With GW (G₀W₀@PBE), we obtain for Y at the vanadium position (Y_{V}) in palmierite-type Ba₃V₂O₈ (sublattice concentration 1/4) a computed max. energy gap near E_F of 5.738 eV and a computed HOMO-LUMO gap of 5.738 eV. Experimentally, undoped Ba3V2O8 (R-3m) has a band gap of 3.57 eV (powder, UV-vis diffuse reflectance). Calculations on Cu₂RhSe₄ (space group P2/m) with DFT-PBEsol yield a Debye temperature from elastic constants of 258.4 K. With WC, we obtain for a CsVCl₆(010) slab (space group C2/m) (10.3 Å thick film) (remark: doubtful: it includes the strain energy of another functional's geometry) a surface energy γ of 0.0 J/m2. Calculations on a neutral Ag vacancy (site 3 of 4) in Ag4Al3 (space group P1) (28-atom cell) with DFT-r2SCAN yield an avg. 1NN radial relaxation around the defect (+ outward, − inward) of -0.041 Å and a maximum host-atom displacement of 0.082 Å. With PET-OMat-S (machine-learned potential), we obtain for AgCuAl₂Se₄ (space group I4̄2m) a lowest Γ-point phonon frequency excluding acoustic modes (imaginary reported as negative) of 48.10 cm^-1. Calculations on a neutral Nb antisite on the Al site (NbAl) in AlNbO₄ (space group P2/c) (relative to the pure elements, supercell of 48 atoms) with SCAN (remark: doubtful: it includes the strain energy of another functional's geometry) yield an energy of formation of 2.9 eV. Calculations on a Gd₂CoAl₄Ge₂(101) slab (space group I4/mmm) (8.0 Å thick film) with HSE12s yield an electron work function of 4.0 eV. With optB86b-vdW, we obtain for I at the Br position (IBr) in ThBrCl (space group P2₁/m) (sublattice concentration 1/8) a mean density of states in a window of roughly ±0.4 eV centred on E_F of 0.480 states/eV per atom.